1. TaNb4VC3 (P3m1, trigonal): DFT-PBEsol (remark: doubtful: the k-mesh, or the interpolation on it, may be too coarse) density of states within about 0.2 eV of the Fermi energy 0.433 states/eV per atom
2. VTa (Cmmm), on the lattice of VMo: HISS density of states within about 0.2 eV of the Fermi energy 1.068 states/eV per atom, avg. Fermi velocity vF 5.292 10⁵ m/s
3. PtPdCuSn (I-4m2, tetragonal): hybrid DFT (HSE06) density of states within about 0.2 eV of the Fermi energy 0.266 states/eV per atom, avg. Fermi velocity vF 10.04 10⁵ m/s
4. PtNi (R-3m, rhombohedral): DFT (r2SCAN) density of states within about 0.2 eV of the Fermi energy 0.609 states/eV per atom, avg. Fermi velocity vF 5.553 10⁵ m/s, spin polarisation in the vicinity of the Fermi level -41.42 %, maximum site-projected spin moment 0.987 μB [measured: Ni0.5Pt0.5 (alloy, Fm-3m): ordered moment 0.28 μB (for Ni, magnetic diffuse neutron scattering)]
5. La2Al3Si (Pmm2, orthorhombic): r2SCAN+D3(BJ) (remark: doubtful) density of states within about 0.2 eV of the Fermi energy 0.343 states/eV per atom
6. KMoCl6 (R-3, rhombohedral): DFT-PBEsol density of states within about 0.2 eV of the Fermi energy 0.729 states/eV per atom, spin polarisation in the vicinity of the Fermi level 99.55 %, G_Hill 3.05 GPa, polycrystalline Young's modulus (Hill) 8.29 GPa, elastic constant C11 16.18 GPa, elastic constant C12 8.40 GPa
7. TiIr4Al5 (P4/mmm, tetragonal): DFT (r2SCAN) density of states within about 0.2 eV of the Fermi energy 0.279 states/eV per atom
8. Zr2AuAg (I4/mmm, tetragonal), at the lattice parameters of Zr2AuZn: hybrid DFT (HSE06) density of states within about 0.2 eV of the Fermi energy 0.874 states/eV per atom, avg. Fermi velocity vF 5.647 10⁵ m/s
9. gamma′-Ni3Al (Pm-3m): r2SCAN+SOC density of states within about 0.2 eV of the Fermi energy 0.588 states/eV per atom, maximum site-projected spin moment 0.323 μB, largest orbital moment magnitude on any atom 0.020 μB [measured: ordered moment 0.075 μB (cubic Cu3Au type (L1_2), for Ni, magnetisation)]
10. Ti3Zn (P6_3/mmc, hexagonal): DFT-PBEsol density of states within about 0.2 eV of the Fermi energy 1.425 states/eV per atom, G_Hill 50.07 GPa, polycrystalline Young's modulus (Hill) 131.8 GPa, elastic constant C11 182.2 GPa, elastic constant C12 100.6 GPa, elastic constant C13 75.88 GPa
11. PtAsO2F6 (Cmmm, orthorhombic): rev-vdW-DF2 density of states within about 0.2 eV of the Fermi energy 0.546 states/eV per atom, spin polarisation in the vicinity of the Fermi level -75.08 %, maximum site-projected spin moment 0.408 μB
12. V2Al (Cmcm, orthorhombic), under 9 GPa pressure: DFT (LDA) density of states within about 0.2 eV of the Fermi energy 0.891 states/eV per atom
13. ordered Hf0.5Zr0.5ZnCuAl (P-4m2, tetragonal): rev-vdW-DF2 density of states within about 0.2 eV of the Fermi energy 0.308 states/eV per atom
14. ordered In1.5Al0.5PN (Cmm2, orthorhombic): DFT (LDA) density of states within about 0.2 eV of the Fermi energy 0.093 states/eV per atom
15. fct CoPt: hybrid DFT (HSE06) density of states within about 0.2 eV of the Fermi energy 0.391 states/eV per atom, spin polarisation in the vicinity of the Fermi level -44.48 %, maximum site-projected spin moment 2.360 μB [measured: ordered moment 1.7 μB (for Co, on a powder)]
16. La2Pd2GeAs (P-6m2), at 2 GPa: DFT-PBEsol density of states within about 0.2 eV of the Fermi energy 0.593 states/eV per atom